{"formula": "Sc4SiSe3", "sg": "I4/mmm", "xc": "DFT (r2SCAN)", "net moment [μB/atom]": 0.0}
{"formula": "ordered Sr0.75Ca0.25O", "sg": "Cmmm, No. 65", "xc": "hybrid DFT (HSE06)", "computed least direct gap [eV]": 4.84}
{"formula": "ZrMoSi", "sg": "Pnma", "xc": "phonons alone in r2SCAN, at 300 K", "mean free path of electrons at 300 K in r2SCAN, with any correction for spin-orbit coupling [nm]": 6.0, "phonon-limited resistivity at 300 K [μΩ cm]": 40.19}
{"formula": "MoRa5N5", "sg": "C2/m, No. 12", "xc": "r2SCAN+rVV10", "energy of formation [eV/atom]": -0.8}
{"formula": "chalcopyrite CaGeN2", "xc": "DFT (r2SCAN)", "volume [Å³/atom]": 13}
{"formula": "Zn3K2SiAs4", "sg": "Ibam, No. 72", "xc": "hybrid DFT (HSE06)", "computed band gap [eV]": 1.1}
{"formula": "CdSiBi2", "sg": "I-42d, No. 122", "xc": "r2SCAN+rVV10", "computed band gap [eV]": 0.0}
{"formula": "HgAg2GeS4", "sg": "Pc, No. 7", "case": "carriers: electrons", "xc": "HSE06 with spin-orbit coupling where it matters, over all directions", "mean electron mass [m_e]": 0.17}
{"formula": "Co5Fe11(001) slab", "sg": "P4/mmm, No. 123", "xc": "DFT (r2SCAN)", "surface energy [J/m2]": 2.9}
{"formula": "Fe3MnBi4O12", "sg": "P1, No. 1", "xc": "r2SCAN+U", "density [g/cm³]": 8.27, "energy above competing phases [meV/atom]": 17}
{"formula": "La3GaTe2", "sg": "C2/m", "xc": "hybrid DFT (HSE06)", "energy of formation [eV/atom]": -1.4}
{"formula": "Sc3As2Te(110) slab", "sg": "I4/mmm, No. 139", "xc": "DFT (r2SCAN)", "surface energy [J/m2]": 0.5}
{"formula": "IrTa8(411) slab", "sg": "I4/mmm, No. 139", "xc": "r2SCAN+rVV10", "work function [eV]": 4.4}
{"formula": "WCa2SrN4", "sg": "Pbca, No. 61", "observed": "volume = 16.82 Å³/atom (diffraction)", "xc": "hybrid DFT (HSE06)", "volume [Å³/atom]": 17}
{"formula": "Zr2CO", "sg": "R-3m, No. 166", "xc": "r2SCAN, with independent particles", "film's extinction coefficient k at 365 nm": 1.14, "film's refractive index n at 365 nm": 1.72}
{"formula": "MgP4 (magnesium tetraphosphide)", "sg": "P21/c, No. 14", "xc": "TASK", "computed band gap [eV]": 1.1}
{"formula": "Y3CTe", "sg": "Cmcm, No. 63", "xc": "DFT (r2SCAN)", "remark": "the magnetic order is undecided", "net moment [μB/atom]": 0.1}
{"formula": "LaCsTe2", "sg": "R-3m, No. 166", "xc": "r2SCAN+rVV10", "density [g/cm³]": 5.10, "energy above competing phases [meV/atom]": -110, "cohesive energy [eV/atom]": 4.26}
{"formula": "TiSe5", "sg": "Cmcm, No. 63", "xc": "r2SCAN+D4", "remark": "only rough, in a semimetal", "ratio of the second-greatest to the greatest of the three principal plasma energies": 0.57}
{"formula": "SnMgGd", "sg": "I4/mmm, No. 139", "xc": "DFT (r2SCAN)", "shear modulus [GPa]": 40, "Young's modulus [GPa]": 98}
{"formula": "Au2Pt3", "sg": "R-3m, No. 166", "xc": "r2SCAN, from the Fermi surface", "mean plasma frequency [eV]": 5.82}
{"formula": "NiHf4As", "sg": "I422, No. 97", "xc": "DFT (r2SCAN)", "shear modulus [GPa]": 47, "Young's modulus [GPa]": 128}
{"formula": "CaPd5Ge", "sg": "P4/mmm", "xc": "DFT (r2SCAN)", "volume [Å³/atom]": 17}
{"formula": "V2ScO6", "sg": "P21/c, No. 14", "xc": "r2SCAN+U", "energy of formation [eV/atom]": -2.8}
{"formula": "La3NiGa", "sg": "C2/m", "xc": "DFT (r2SCAN)", "volume [Å³/atom]": 26}
{"formula": "ZnIn2O4", "sg": "P4122", "case": "temperature: 300", "xc": "Boltzmann equation in r2SCAN", "mean lattice thermal conductivity in r2SCAN at 300 K [W/(m K)]": 9.76, "lattice thermal conductivity in its worst direction at 300 K by the Boltzmann equation in r2SCAN [W/(m K)]": 9.41, "ratio of the best direction's lattice thermal conductivity to the worst's at 300 K by the Boltzmann equation in r2SCAN": 1.11, "mean width of the phonons, as a share of their frequency, at 300 K by the Boltzmann equation in r2SCAN [%]": 2.35, "share of the lattice thermal conductivity that is tunnelling between modes at 300 K by the Boltzmann equation in r2SCAN [%]": 5.04}
{"formula": "beta-InSe", "sg": "P63/mmc", "xc": "r2SCAN+rVV10", "lattice thermal conductivity in its best direction at 300 K by the Boltzmann equation in r2SCAN [W/(m K)]": 12.02}
{"formula": "BiAgPd3(10-1) slab", "sg": "P21/m, No. 11", "xc": "DFT-PBEsol", "surface energy [J/m2]": 1.1}
{"formula": "PtNa2S2", "sg": "Cmc21, No. 36", "xc": "HSE06+D3", "computed least direct gap [eV]": 2.86, "computed band gap with spin-orbit coupling [eV]": 2.32, "density [g/cm³]": 5.44, "energy above competing phases [meV/atom]": -30}
{"formula": "Fe6SiB2(0001) slab", "sg": "P-62m, No. 189", "xc": "DFT (r2SCAN)", "surface energy [J/m2]": 2.1}
{"formula": "Zr5YO12", "sg": "P1, No. 1", "xc": "DFT (r2SCAN)", "lowest optical vibration at Γ [cm⁻¹]": 91}
{"formula": "HgBa", "sg": "Pm-3m, No. 221", "xc": "DFT (r2SCAN)", "bulk modulus [GPa]": 27}